Computed values

Cd4 Hg1 S1 Se4 (space group R3m), +1.6% (0001) biaxial strain by HSE06 hybrid DFT -> cell volume per atom 29 Å3/atom
Al3 La1 Ni2 (space group P6/mmm) by PET-OMAD-S (machine-learned potential) -> cell volume per atom 17 Å3/atom [expt.: Al3 La1 Ni2 (Cmcm): volume = 17.06 Å³/atom (diffraction)]
La4 O9 Y2 (space group P-3m1) by MACE-MPA-0 (machine-learned potential) -> cell volume per atom 16 Å3/atom
In2 N3 Sc1 (space group P-3m1) by r2SCAN+rVV10 -> cell volume per atom 12 Å3/atom
ordered Ba0.125Sr0.875Si2 (space group Pm) by PET-OMat-S (machine-learned potential) -> cell volume per atom 26 Å3/atom
Ga6 N1 P1 Sb4 (space group C222) by r2SCAN meta-GGA -> cell volume per atom 24 Å3/atom
As2 Ba1 Ti1 (space group P6_3/mmc) by r2SCAN+SOC -> cell volume per atom 25 Å3/atom
Au1 Mg1 Pt1 Sc1 (space group F-43m) by HSE06 hybrid DFT -> cell volume per atom 18 Å3/atom
LaBrI2 (space group Cmcm) by optB88-vdW -> cell volume per atom 38 Å3/atom
Ni2 Ti1 (space group Fd-3m), +1.6% [001] uniaxial strain by DFT-LDA -> cell volume per atom 12 Å3/atom
Mg2Al2S3Te2 (space group P-3m1), at 1.5 GPa by rVV10 -> cell volume per atom 24 Å3/atom
Ta2O5 (tantala) (space group Pmmn), at 10 GPa by PET-OMat-S (machine-learned potential) -> cell volume per atom 14 Å3/atom [expt.: Ta2O5 (Pmmm) at ambient pressure: volume = 12.73 Å³/atom (diffraction)]
GeSi9C2 (space group Pmm2) by PET-MAD-S 1.6 (machine-learned potential) -> cell volume per atom 16 Å3/atom
In3Al2As5 (space group R3m), at 4 GPa by DFT (PBEsol) -> cell volume per atom 25 Å3/atom
Nb4 Ti1 (space group Fmmm) by r2SCAN meta-GGA -> cell volume per atom 18 Å3/atom
Be2 S5 Te2 Zn5 (space group R3m) by PET-OMat-S (machine-learned potential) -> cell volume per atom 21 Å3/atom
Fe1 Hf1 Ru1 Si1 (space group Imm2) by r2SCAN+rVV10 -> cell volume per atom 14 Å3/atom
heazlewoodite (trinickel disulfide) by HSE06 hybrid DFT -> cell volume per atom 13 Å3/atom [expt.: volume = 13.50 Å³/atom (diffraction)]
Au1 In1 Pd2 (space group I4/mmm) by AM05 -> cell volume per atom 16 Å3/atom
Mg4 S2 Se1 Te1 (space group C2/m) by DFT (PBEsol) -> cell volume per atom 20 Å3/atom
Ir1 Rb1 Se2 (space group P-3m1) by DFT-LDA -> cell volume per atom 23 Å3/atom
CuHf2Sb3 (space group P-4m2) by r2SCAN meta-GGA -> cell volume per atom 22 Å3/atom [expt.: volume = 22.03 Å³/atom (diffraction)]
elpasolite Cs2KAlF6 by DFT (PBEsol) -> cell volume per atom 17 Å3/atom
CsCl-type CoGa by r2SCAN+SOC -> cell volume per atom 12 Å3/atom [expt.: volume = 11.98 Å³/atom (diffraction)]
As2 Ga3 In2 P3 (space group R3m), +1.5% (11-20) biaxial strain by r2SCAN meta-GGA -> cell volume per atom 24 Å3/atom
F6 Ir1 Zn1 (space group R-3) by DFT (PBEsol) -> cell volume per atom 13 Å3/atom
Mg2 Si1 Te4 (space group I-42m) by r2SCAN meta-GGA -> cell volume per atom 35 Å3/atom
Al4N2PSb (space group Pm), +0.5% uniaxial strain along [001] by DFT-LDA -> cell volume per atom 16 Å3/atom
Mg1 P2 Sr2 (space group Cmc2_1) by DFT-LDA -> cell volume per atom 26 Å3/atom
Hf2 N3 Ru1 (space group Immm) by HISS -> cell volume per atom 11 Å3/atom
P1 Pt5 Zn1 (space group P4/mmm) by TM -> cell volume per atom 15 Å3/atom
In1 O2 S1 Zr4 (space group P-6m2) by r2SCAN+D3(BJ)-ATM -> cell volume per atom 16 Å3/atom